First-principles data

Compound  Space group  Case  Functional  Remark  Result  measured
Ga3Al5As8  P3m1  -2.4% biaxial strain in the (11-20) plane  PET-MAD-S 1.6 (machine-learned potential)  -  E<sub>strained</sub> − E<sub>unstrained</sub> 12.14 meV atom⁻¹; average in-plane stress (tensile positive) -3.615 GPa  -
BiAlO<sub>3</sub>  Imma  -  MACE-MPA-0 (machine-learned potential)  -  enthalpy of formation -2.21 eV/atom  -
C<sub>3</sub>Si<sub>3</sub>N<sub>8</sub>  Pm  -  PET-OMat-S (machine-learned potential)  -  cell volume per atom 8.4 Å3/atom  -
antimony  R-3m  -  vdW-DF  -  cell volume per atom 32.4 Å3/atom  Sb (Pm-3m): volume 31.55 Å³/atom (diffraction)
Cd<sub>2</sub>SSe  P3m1  -  PBE+SOC  -  calculated direct band gap 0.581 eV  -
GeSi<sub>3</sub>O<sub>8</sub>  P321  biaxially strained by +2% in the (0001) plane  DFT-PBEsol  -  E<sub>strained</sub> − E<sub>unstrained</sub> 2.035 meV atom⁻¹; average in-plane stress (tensile positive) 1.161 GPa  -
Ca<sub>4</sub>PdO<sub>6</sub>  R-3c  biaxially strained by -1.2% in the (0001) plane  PET-MAD-S 1.6 (machine-learned potential)  -  E<sub>strained</sub> − E<sub>unstrained</sub> 2.478 meV atom⁻¹; average in-plane stress (tensile positive) -2.677 GPa  -
tetragonal YC2  I4/mmm  +1% biaxial strain in the (100) plane  MACE-MPA-0 (machine-learned potential)  -  E<sub>strained</sub> − E<sub>unstrained</sub> 2.669 meV atom⁻¹; average in-plane stress (tensile positive) 2.995 GPa  -
Mn2CuZn  P4/mmm  -  DFT-PBEsol  -  theoretical density 7.892 g cm⁻³; avg. NN distance r<sub>NN</sub> 2.522 Å; unit-cell parameter a 2.967 Å; unit-cell parameter c 5.707 Å; mean Cu-site bond distance (CN = 14) 2.687 Å  -
niobium monocarbide  P-6m2  lattice parameters set to NbN values  MACE-MPA-0 (machine-learned potential)  -  elastic stiffness coefficient c<sub>44</sub> 51.90 GPa  -
Co<sub>2</sub>RuO<sub>4</sub>  Imma  [010] axis strained uniaxially by -1%  DFT-PBE  -  cell volume per atom 10.2 Å3/atom  -
MgCuO2  Cm  -  MACE-MPA-0 (machine-learned potential)  -  compression modulus 121 GPa  -
gallium nitride  P6<sub>3</sub>/mmc  -  SevenNet-l3i5 (machine-learned potential)  doubtful: it includes the strain energy of another functional's geometry  enthalpy of formation -0.13 eV/atom  GaN (P63mc): formation enthalpy -130 kJ/mol (a quantity whose measured values have been debated)
scandium(III) selenide  -  freestanding sheet  DFT-PBE  -  ionization potential (IP) 5.94 eV  -
Ti<sub>2</sub>CN  P4/mmm  under an applied pressure of 2 GPa  GFN1-xTB (tight binding)  without LO-TO splitting  highest-frequency Γ mode without LO–TO splitting 512 cm⁻¹  -
RuMoN<sub>2</sub>  R-3m  -  DFT-PBEsol  doubtful: it includes the strain energy of another functional's geometry  enthalpy of formation 0.19 eV/atom  -
Li<sub>2</sub>PdO<sub>2</sub>  Immm  lattice parameters set to Li<sub>2</sub>CuO<sub>2</sub> values  HSEsol  -  calculated E<sub>g</sub> 3.19 eV  -
chromium diselenide  -  freestanding sheet, lattice parameters set to VSe<sub>2</sub> values  DFT (LDA)  -  net spin moment 0.00 Bohr magnetons per atom  -
Ru<sub>3</sub>Ni  Cmc2<sub>1</sub>  -  r²SCAN+rVV10  -  N(E) within ~0.2 eV of E<sub>F</sub> 1.035 states/eV per atom  -
ThSbTe  P4/nmm  biaxially strained by +0.5% in the (001) plane  MACE-MPA-0 (machine-learned potential)  -  cell volume per atom 30.1 Å3/atom  -
PbSb<sub>2</sub>Te<sub>4</sub>  R-3m  biaxially strained by +3% in the (0001) plane  rev-vdW-DF2  -  E<sub>strained</sub> − E<sub>unstrained</sub> 11.13 meV atom⁻¹; average in-plane stress (tensile positive) 1.745 GPa  -
CaHgBiF  P4/nmm  -  optB88-vdW  -  enthalpy of formation -1.79 eV/atom  -
xanthoconite silver thioarsenite  -  [001] axis strained uniaxially by -3%  DFT-r2SCAN  -  cell volume per atom 21.6 Å3/atom  unstrained Ag3AsS3 (C2/c): volume 21.45 Å³/atom (diffraction)
MnHg<sub>2</sub>Pb<sub>2</sub>  Fmmm  -  MACE-MPA-0 (machine-learned potential)  -  polycrystalline shear modulus in the Voigt-Reuss-Hill approximation 17.64 GPa; VRH-averaged elastic modulus E 45.17 GPa  -